Calculated properties

NiIrSi2 [Pmn21, No. 31]
functional: PET-OMat-S (machine-learned potential)
mean atomic volume: 13.5 Å^3/atom

CoNi2Al6 [P-3m1]
functional: SevenNet-0 (machine-learned potential)
mean atomic volume: 14.9 Å^3/atom

SiSe2 [I-42d]
functional: MACE-MPA-0 (machine-learned potential)
mean atomic volume: 27.5 Å^3/atom
measured: SiSe2 (Ibam): volume 28.25 Å³/atom (diffraction)

ReMo2WSe8 [Pmm2, No. 25], (010) in-plane biaxial strain of +2%
functional: optB88-vdW
mean atomic volume: 21.9 Å^3/atom

LaCsO2 [P4mm, No. 99]
functional: MACE-MPA-0 (machine-learned potential)
remark: doubtful: it relaxed to a cell whose proportions differ from the given one's by over 8%
mean atomic volume: 25.1 Å^3/atom

W2GeSi3 [Amm2]
functional: BLYP
mean atomic volume: 14.9 Å^3/atom

MnFePd6 [P4/mmm]
functional: PET-OMat-S (machine-learned potential)
mean atomic volume: 14.9 Å^3/atom

MoNb [Pm-3m, No. 221]
functional: LDA
mean atomic volume: 16.0 Å^3/atom

CdGe2I6 [P-3m1, No. 164]
functional: optB88-vdW
mean atomic volume: 37.8 Å^3/atom

SnSiO4 [Cmmm, No. 65], (100) in-plane biaxial strain of +0.8%
functional: rigid-ion Morse (force field)
mean atomic volume: 10.2 Å^3/atom

BiIn2Al2As2Sb [Pmm2, No. 25], -2% strain applied along the [010] axis
functional: LDA
mean atomic volume: 28.1 Å^3/atom

TaNbP2 [P-6m2, No. 187]
functional: GGA-PBE
mean atomic volume: 16.0 Å^3/atom

Fe3CrO6 [R3, No. 146], (0001) in-plane biaxial strain of -1%
functional: PET-OMat-S (machine-learned potential)
mean atomic volume: 10.4 Å^3/atom

BaSrTi2O6 (BST50) [P4/mmm, No. 123], (110) in-plane biaxial strain of -1%
functional: rigid-ion Morse (force field)
mean atomic volume: 12.3 Å^3/atom

Ga2La [P6/mmm, No. 191], (0001) in-plane biaxial strain of -1.5%
functional: PET-OMat-S (machine-learned potential)
mean atomic volume: 23.7 Å^3/atom
measured: unstrained Ga2La (P6/mmm): volume 23.72 Å³/atom (293 K, diffraction)

AlN [P63/mmc], at 2 GPa
functional: rev-vdW-DF2
mean atomic volume: 14.3 Å^3/atom
measured: AlN (P63mc) at ambient pressure: volume 10.43 Å³/atom (diffraction)

SiC (silicon carbide) [Pmm2, No. 25], (010) in-plane biaxial strain of -1.2%
functional: SevenNet-0 (machine-learned potential)
mean atomic volume: 10.6 Å^3/atom
measured: unstrained SiC (R3m): volume 10.34 Å³/atom (diffraction)

BeTe3 [P-421m, No. 113]
functional: GGA-PBE
mean atomic volume: 31.8 Å^3/atom

PbAl2SrO6 [R32, No. 155]
functional: GGA-PBEsol
mean atomic volume: 10.7 Å^3/atom

hexagonal lithium phosphide
functional: GGA-PBEsol
remark: doubtful
mean atomic volume: 14.3 Å^3/atom
measured: volume 14.63 Å³/atom (167 K, diffraction)

chalcopyrite CuGaTe2 [I-42d]
functional: GGA-PBEsol
mean atomic volume: 26.8 Å^3/atom

CuRbO [I4/mmm, No. 139], I-4m2 symmetry prior to optimization
functional: r²SCAN
mean atomic volume: 21.9 Å^3/atom
measured: volume 22.04 Å³/atom (diffraction)

AlIn3As4 [Cm, No. 8]
functional: GGA-PBE
mean atomic volume: 27.8 Å^3/atom

GaInSb2 [P3m1, No. 156], -1% strain applied along the [1-100] axis
functional: GGA-PBE
mean atomic volume: 33.1 Å^3/atom